formula	space group	system	functional	remark	result	experiment
Co1 Mn1 Ni1 Pd1	Pmmm, No. 47	-	PBE+D2	-	DOS near E_F (about ±0.2 eV) 1.043 states/eV per atom; ⟨v_F⟩ 2.865 10⁵ m/s; electron spin polarization in an energy window around E_F -43.30 %; largest single-site spin moment (m_max) 3.378 Bohr magnetons	-
Al6 As1 P5	P3m1, No. 156	-1% biaxial strain in the (0001) plane	DFT-PBEsol	-	E_strained − E_unstrained 2.483 meV per atom; average in-plane stress (tensile positive) -1.875 GPa	-
Mg1 Te2 Zn1	P3m1, No. 156	-	PBE+D3(BJ)	-	hole effective mass (harmonic mean over directions) 0.284 m_0	-
Fe1 Ge2 O7 Sr2	P-421m, No. 113	-	PBE+U	-	formation enthalpy -2.54 eV atom⁻¹	-
S1 Se1 Ti2	P-6m2, No. 187	-	DFT (r2SCAN)	-	DOS near E_F (about ±0.2 eV) 0.598 states/eV per atom; ⟨v_F⟩ 2.370 10⁵ m/s	-
Bi1 Fe2 O6 Ti1	R3, No. 146	at 12 GPa	DFT-PBE	-	DOS near E_F (about ±0.2 eV) 0.724 states/eV per atom; largest single-site spin moment (m_max) 3.502 Bohr magnetons	-
Al1 In1 O6 Sc1 Y1	R3, No. 146	-1.5% uniaxial strain along [1-100]	DFT-PBE	-	E_strained − E_unstrained 1.715 meV per atom; longitudinal stress in uniaxial tension (+) or compression (−) -2.907 GPa	-
Al1 Cu3 Zn2	P4/mmm, No. 123	-	PET-OMat-S (machine-learned potential)	-	formation enthalpy -0.14 eV atom⁻¹	-
BaSrHfTiO6	F-43m	-	WC	-	calculated band gap E_g 2.47 eV	-
Ge2 S1 Se1	R3m, No. 160	-	MACE-MPA-0 (machine-learned potential)	-	B_0 39 GPa	-
MgCd2STe2	Imm2	-	DFT (LDA)	-	formation enthalpy -0.62 eV atom⁻¹	-
fluorite-type AuIn2	-	-0.5% biaxial strain in the (001) plane	DFT-PBEsol	-	volume per atom 23.0 Å³/atom	unstrained AuIn2 (Fm-3m): volume = 22.91 Å³/atom (diffraction)
rock-salt vanadium carbide	-	-	DFT (r2SCAN)	-	DOS near E_F (about ±0.2 eV) 0.543 states/eV per atom; ⟨v_F⟩ 4.874 10⁵ m/s	-
Ag5 Cl2 P1 S4	Amm2, No. 38	-	DFT-PBE	-	formation enthalpy -0.29 eV atom⁻¹	-
Hg1 S1 Te4	Pmmn, No. 59	-	SCAN	doubtful	DOS near E_F (about ±0.4 eV) 0.481 states/eV per atom	-
Ag1 Se1	Fm-3m, No. 225	-	DFT (LDA)	-	formation enthalpy -0.03 eV atom⁻¹	-
Sn1 Ta3 Te6	P63/mcm, No. 193	-	MACE-MPA-0 (machine-learned potential)	-	lowest zone-center optical phonon frequency (negative if imaginary) 17.58 1/cm	-
Co2Ge (dicobalt germanide)	Pnma, No. 62	+2% biaxial strain in the (010) plane, other dimensions held	DFT-PBEsol	-	calculated band gap E_g 0.00 eV	unstrained Co2Ge (hexagonal, P63/mmc): band gap = 0 eV (metallic, no gap)
BePb4SSe4	I4mm	-	rev-vdW-DF2	-	volume per atom 26.8 Å³/atom	-
VPtS4	P2/m	-	DFT (r2SCAN)	-	DOS near E_F (about ±0.2 eV) 0.430 states/eV per atom; electron spin polarization in an energy window around E_F 64.55 %; largest single-site spin moment (m_max) 1.325 Bohr magnetons	-
Pb1 Si1 Sn2	P21/m, No. 11	on the lattice of Sn2GeSi	DFT (r2SCAN)	without LO-TO splitting	highest phonon wavenumber at q = 0 (without LO–TO splitting) 269 1/cm	-
fluorite cadmium fluoride	-	+1.6% biaxial strain in the (111) plane	GW (G0W0@LDA)	-	calculated lowest direct band-gap energy E_dir 6.246 eV	unstrained CdF2 (Fm-3m): smallest direct gap = 8.4 eV
selenospinel CuRh2Se4	-	-1.6% biaxial strain in the (001) plane	DFT-PBEsol	-	DOS near E_F (about ±0.4 eV) 0.435 states/eV per atom; E_strained − E_unstrained 4.276 meV per atom; average in-plane stress (tensile positive) -2.227 GPa	-
Cd2Mg2S3Te	P3m1	-	MACE-MPA-0 (machine-learned potential)	-	volume per atom 27.0 Å³/atom	-